Computed values

According to r2SCAN+rVV10, Hf1 Se2 Te2 W1 in P-6m2 has a density of electronic states g(E) within roughly 0.2 eV on either side of the Fermi level of 0.283 states/eV per atom, a Voigt–Reuss–Hill shear modulus of 12.41 GPa, a Young's modulus (Voigt–Reuss–Hill average) of 33.26 GPa, a C11 of 70.70 GPa, a C12 of 54.22 GPa and a C13 of 9.70 GPa.

At the LDA (VWN)+SOC level, Cu1 Mo2 Ru1 in Cmmm (constrained to the Ta2RuCu lattice) shows a density of electronic states g(E) within roughly 0.2 eV on either side of the Fermi level of 0.934 states/eV per atom and an average Fermi velocity of 3.472 10⁵ m/s.

According to PBEsol+SOC, HfAuAgZn in F-43m has a density of electronic states g(E) within roughly 0.2 eV on either side of the Fermi level of 0.376 states/eV per atom.

At the PBEsol level, Ge1 Hf3 Sn2 in P3m1 shows a density of electronic states g(E) within roughly 0.2 eV on either side of the Fermi level of 0.740 states/eV per atom.

According to HISS, Cu4 Rh1 Sc1 in F-43m has a density of electronic states g(E) within roughly 0.2 eV on either side of the Fermi level of 0.466 states/eV per atom.

According to r2SCAN, SnAlSe in P4/nmm (remark: doubtful: it relaxed to a cell whose proportions differ from the given one's by over 8%) has a density of electronic states g(E) within roughly 0.2 eV on either side of the Fermi level of 0.339 states/eV per atom, a C11 of 50.39 GPa, a C12 of 42.88 GPa, a C13 of 21.08 GPa, a C33 of 45.80 GPa and a C44 of -12.85 GPa.

At the HSE06 level, As1 Ni1 Zn1 in P4/nmm shows a density of electronic states g(E) within roughly 0.2 eV on either side of the Fermi level of 0.296 states/eV per atom.

According to LAK, IrRh2Zn in I4/mmm has a density of electronic states g(E) within roughly 0.2 eV on either side of the Fermi level of 0.681 states/eV per atom and an average Fermi velocity of 3.800 10⁵ m/s.

According to HSE06, Al3 Mn1 Rh2 in P4/mmm (+1% (110) biaxial strain) has a density of electronic states g(E) within roughly 0.2 eV on either side of the Fermi level of 0.232 states/eV per atom, a spin polarisation near the Fermi level of -34.46 %, a highest spin moment of any atom of 3.718 μB, a strain energy E_s of 2.417 meV per atom and a mean in-plane normal stress in the tension-positive convention of 2.578 GPa.

According to HSE06, HfNbV2C4 in Pmm2 has a density of electronic states g(E) within roughly 0.2 eV on either side of the Fermi level of 0.297 states/eV per atom.

At the AM05 level, Pd1 Pt2 Sb2 in R-3m shows a density of electronic states g(E) within roughly 0.2 eV on either side of the Fermi level of 0.385 states/eV per atom, a Voigt–Reuss–Hill shear modulus of 27.29 GPa, a Young's modulus (Voigt–Reuss–Hill average) of 76.82 GPa, a C11 of 164.3 GPa, a C12 of 138.8 GPa and a C13 of 108.0 GPa.

At the r2SCAN+SOC level, Co3 N1 Pt1 in Pm-3m (-2% (001) biaxial strain) shows a density of electronic states g(E) within roughly 0.2 eV on either side of the Fermi level of 0.794 states/eV per atom, a highest spin moment of any atom of 1.792 μB and a largest magnitude of the atomic orbital moment μ_L of 0.094 μB.

At the MS0 level, Au2 Ni1 Sc3 in P4/mmm (constrained to the Sc3NiZn2 lattice) shows a density of electronic states g(E) within roughly 0.2 eV on either side of the Fermi level of 0.609 states/eV per atom.

At the PBEsol level, N1 Ti1 V2 in P4/nmm shows a density of electronic states g(E) within roughly 0.2 eV on either side of the Fermi level of 0.761 states/eV per atom, a Voigt–Reuss–Hill shear modulus of 88.05 GPa, a Young's modulus (Voigt–Reuss–Hill average) of 234.2 GPa, a C11 of 365.4 GPa, a C12 of 178.8 GPa and a C13 of 148.8 GPa.

At the rMS-RPBEl level, Ir (+1.6% [110] uniaxial strain) shows a density of electronic states g(E) within roughly 0.2 eV on either side of the Fermi level of 0.884 states/eV per atom, an average Fermi velocity of 8.021 10⁵ m/s, a Drude ħω_p (rms average over x, y and z) of 10.66 eV, a product of resistivity and electron mean free path, averaged over directions of 3.731 10⁻¹⁶ Ω m², a strain energy E_s of 6.836 meV per atom and a uniaxial normal stress (compression negative) of 9.629 GPa. In the lab, Ir (Fm-3m) shows a product of resistivity and mean free path of 3.8 10⁻¹⁶ Ω m² (film, 295 K, by Fuchs' model, Fuchs-Sondheimer fit of resistivity against thickness).

According to LDA, Ni1 Ru1 in P4/nmm has a density of electronic states g(E) within roughly 0.2 eV on either side of the Fermi level of 1.246 states/eV per atom and an average Fermi velocity of 3.609 10⁵ m/s.